PBE run on MgZnGe2O6 [R3], neutral Mg interstitial, 40-atom cell finished: calculated widest DOS gap near the Fermi level EF = 2.552 eV, calculated energy gap between occupied and unoccupied states = 0.642 eV
SCAN run on GaPO4 [I-4], (100) surface, 9.9 Å film finished: ionization potential = 8.9 eV
PBE run on WGeSi [I4mm], (110)-oriented surface, 9.3 Å thin film finished: γ_surf = 1.9 J/m2
LDA run on B2 NiAl [Pm-3m], (110) surface, 8.2 Å film finished: work function φ = 4.8 eV; vs expt.: work function = 4.81 eV (CsCl structure (B2), (110) face, photoemission low-energy cutoff)
PBE+D3(BJ) run on In2SeS [P-3m1], sheet, 3 layers (remark: doubtful) finished: electron affinity = 4.6 eV
PET-MAD-S 1.6 (machine-learned potential) run on Os4Cd3Si3 [C2/m], (100) surface, 7.0 Å film finished: γ_surf = 1.3 J/m2
PBEsol run on Ga2AlP2As [Cm], (010) surface, 5.9 Å film finished: γ_surf = 0.9 J/m2
PBE run on rock-salt ScN finished: D(E) averaged from about 0.4 eV below to about 0.4 eV above EF = 0.034 states/eV per atom, G_Hill = 154.8 GPa, aggregate Young's modulus Y (VRH) = 368.9 GPa, single-crystal elastic constant C11 = 383.3 GPa, single-crystal elastic constant C12 = 107.3 GPa, single-crystal elastic constant C44 = 167.2 GPa
PBE run on bcc Fe [Im3̄m], substitutional molybdenum, 1 of 32 replaced (remark: doubtful) finished: substitution energy E_sub = 0.0 eV
r²SCAN run on TlIn2P3 [P3m1], (11-20) surface, 8.4 Å film finished: calculated Eg = 1.2 eV
r²SCAN run on YNbV5Sn6 [Cmm2] finished: mean interatomic distance between vanadium and its 10 nearest neighbouring atoms = 2.806 Å
PBE+D3(BJ) run on HfNbS₄ [P3̄m1] finished: D(E) averaged from about 0.4 eV below to about 0.4 eV above EF = 0.344 states/eV per atom
PBEsol run on orthorhombic Ag₂SO₄ [Fddd], (010)-oriented surface, 14.2 Å thin film finished: electron affinity = 4.9 eV
TASK run on Hf2SSe3 [P3m1] finished: calculated widest DOS gap near the Fermi level EF = 1.118 eV, calculated energy gap between occupied and unoccupied states = 1.118 eV; vs expt.: Hf2SSe3 (alloy, P-3m1): band gap = 1.35 eV (300 K, optical absorption edge)
PBEsol run on TiGeSi [F222], (110)-oriented surface, 4.2 Å thin film finished: γ_surf = 1.9 J/m2
HSE06 run on Cu3BrI2 [Imm2], (100) surface, 4.2 Å film finished: electron affinity = 2.5 eV